| Formula | Symmetry | Case | measured | Theory | Cell volume per atom [Å³ per atom] |
|---|---|---|---|---|---|
| zinc-blende cadmium sulfide | No. 216 | +4.5% isotropic strain within the (001) plane | unstrained CdS (F-43m): volume = 24.81 Å³/atom (diffraction) | DFT-PBEsol | 25 |